DFT results

Task: estimate the r²SCAN result for intermetallic Mg<sub>13</sub>Ni<sub>2</sub>Pb<sub>2</sub> (space group I4/mmm).
Answer: volume 21.2 Å³ per atom

Task: estimate the r²SCAN+rVV10 result for the niobium cobalt boride NbCoB<sub>2</sub> (space group Pnma).
Answer: volume 9.4 Å³ per atom
Experimentally, it has a volume of 9.72 Å³/atom (diffraction).

Q: What does HSE06 give for copper aluminium diselenide (space group Pmc2<sub>1</sub>)?
A: The volume is 21.9 Å³ per atom.
As measured, CuAlSe2 (I-42d) has a volume of 21.54 Å³/atom (diffraction).

Q: What does r²SCAN give for intermetallic Ti<sub>3</sub>Ni<sub>7</sub>Be<sub>2</sub> (space group R-3m)?
A: The volume is 11.5 Å³ per atom.

Task: estimate the r²SCAN result for the magnesium indium chromium sulfide Mg<sub>2</sub>InCr<sub>3</sub>S<sub>8</sub> (space group R-3m).
Answer: volume 19.7 Å³ per atom

Q: What does r²SCAN+rVV10 give for the lutetium bismuth selenide LuBiSe<sub>3</sub> (space group Pnma)?
A: The volume is 25.7 Å³ per atom.

Task: estimate the r²SCAN result for the cesium potassium arsenide CsK<sub>2</sub>As<sub>7</sub> (space group Cc).
Answer: volume 34.3 Å³ per atom

Task: estimate the r²SCAN result for As1 N1 Se2 Th1 (space group P2<sub>1</sub>/m).
Answer: volume 23.5 Å³ per atom

Q: What does r²SCAN give for the thallium praseodymium copper oxide TlPr<sub>2</sub>CuO<sub>6</sub> (space group P2<sub>1</sub>/c)?
A: The volume is 13.3 Å³ per atom.

Task: estimate the r²SCAN result for cobalt disilicide (space group Pnma).
Answer: volume 11.9 Å³ per atom
Experimentally, CoSi2 (Fm-3m) has a volume of 12.87 Å³/atom (diffraction).

Task: estimate the r²SCAN result for the nickel iron sulfide NiFeS<sub>4</sub> (space group P2<sub>1</sub>/c).
Answer: volume 14.2 Å³ per atom

Task: estimate the r²SCAN+U result for Tl4Cr8O25 (space group P1).
Answer: volume 15.8 Å³ per atom

Task: estimate the r²SCAN+U+rVV10 result for ordered K<sub>0.5</sub>Li<sub>0.5</sub>MnO<sub>2</sub> (space group C2/m).
Answer: volume 11.5 Å³ per atom

Task: estimate the r²SCAN+U result for K4Ti2Ta2O11 (space group Cm).
Answer: volume 14.5 Å³ per atom

Task: estimate the r²SCAN result for the holmium nickel antimonide HoNiSb<sub>2</sub> (space group P4/nmm).
Answer: volume 21.9 Å³ per atom

Q: What does r²SCAN+rVV10 give for the rubidium lead titanium oxide Rb<sub>4</sub>Pb<sub>2</sub>Ti<sub>3</sub>O<sub>7</sub> (space group P-1) (spin-unpolarized)?
A: The volume is 22.8 Å³ per atom.